## ruthenium cobalt nickel silicide Ru2CoNiSi8 in Cm, #8, -3% uniaxial strain along [001]
PET-OMat-S (machine-learned potential) results
mean atomic volume: 14 Å3/atom

## barium lanthanum manganese oxide Ba2La2MnO6 in I4/mmm, #139
PET-OMat-S (machine-learned potential) results
mean atomic volume: 18 Å3/atom

## TiNbN2 in P-6m2
DFT (PBEsol) results
mean atomic volume: 10 Å3/atom

## LaB2O4Cl in P-1
MACE-MPA-0 (machine-learned potential) results
mean atomic volume: 14 Å3/atom
expt.: volume 13.53 Å³/atom (diffraction)

## barium manganese antimonide BaMnSb2 in I4/mmm, #139
DFT (PBEsol) results
mean atomic volume: 29 Å3/atom
expt.: volume 31.22 Å³/atom (diffraction)

## MgZn3O4 in P-43m, -3% uniaxial strain along [001]
DFT (PBE) results
mean atomic volume: 12 Å3/atom

## Rb2LiCo3F12 in C2/m
PBE+U results
mean atomic volume: 15 Å3/atom

## GeBi2Sb2Te7 in P3m1, #156, +3% biaxial strain in the (0001) plane
rev-vdW-DF2 results
mean atomic volume: 33 Å3/atom